DFT results

Q: What does PBE give for S substituting for N in Si2N2O [Cmc21] (1 in 12)?
A: The lattice constant a is 9.192 Å, the b-axis length is 5.528 Å, the lattice parameter c is 4.932 Å, the average distance from the impurity site to the 3 nearest atoms is 2.235 Å and the atomic volume change ΔΩ/Ω0 is 2.740 %.

Task: estimate the PBEsol result for Pb substituting for In in InGa2AlO6 [R3] (1 in 4).
Answer: lattice constant a 5.118 Å, lattice parameter c 13.49 Å, average distance from the impurity site to the 6 nearest atoms 2.318 Å and atomic volume change ΔΩ/Ω0 1.261 %

Task: estimate the PBE result for NiCo2Ti3Si3 [Amm2].
Answer: lattice constant a 3.703 Å, b-axis length 10.44 Å, lattice parameter c 6.075 Å, mass density 5.718 g/cm3, ⟨dNN⟩ 2.415 Å and separation of the closest pair of atoms 2.326 Å

Experimentally, AlZr2C (P63/mmc) has a = 3.32, c = 14.56 Å.
Task: estimate the PBEsol result for 211 MAX phase AlZr2C.
Answer: lattice constant a 3.292 Å and lattice parameter c 14.52 Å

Task: estimate the r²SCAN result for W4Nb [I4/mmm].
Answer: lattice constant a 3.192 Å and lattice parameter c 16.02 Å

Task: estimate the r²SCAN result for ordered Sn0.25Ge0.75 [P3m1].
Answer: lattice constant a 4.170 Å and lattice parameter c 20.60 Å

Task: estimate the PBEsol result for gallium replacing germanium (Ga_{Ge}) (site 1 of 2) in ordered Ge2.5Si0.5N4 [I-4] (1 in 10).
Answer: lattice constant a 6.796 Å, lattice parameter c 6.714 Å, average distance from the impurity site to the 4 nearest atoms 1.907 Å and atomic volume change ΔΩ/Ω0 0.818 %

Task: estimate the PBE+D3(BJ) result for vanadium replacing tantalum in WTaS4 [P-6m2] (1 in 4).
Answer: lattice constant a 3.211 Å, lattice parameter c 11.99 Å, average distance from the impurity site to the 6 nearest atoms 2.387 Å and atomic volume change ΔΩ/Ω0 -1.377 %

In the lab, TiGe2 (Fddd) shows a = 8.611, b = 5.031, c = 8.789 Å (powder XRD, on the paper's own axes) and a density of 6.69 g/cm³ (TiSi2 type, X-ray).
Q: What does PBE give for C54 TiGe2 [Fddd]?
A: The lattice constant a is 5.070 Å, the b-axis length is 8.661 Å, the lattice parameter c is 8.831 Å, the mass density is 6.617 g/cm3, the ⟨dNN⟩ is 2.641 Å and the separation of the closest pair of atoms is 2.641 Å.

Task: estimate the PBEsol result for gallium replacing silicon (Ga_{Si}) (site 2 of 2) in SnHfSi2O8 [I-4m2] (1 in 6).
Answer: lattice constant a 6.541 Å, lattice parameter c 6.120 Å, average distance from the impurity site to the 4 nearest atoms 1.808 Å and atomic volume change ΔΩ/Ω0 1.750 %

Task: estimate the PBE+D3(BJ) result for In4Te2SeS [P3m1].
Answer: lattice constant a 4.161 Å and lattice parameter c 16.77 Å

Task: estimate the PBEsol result for TaZrB4 [P6/mmm].
Answer: lattice constant a 3.118 Å and lattice parameter c 6.773 Å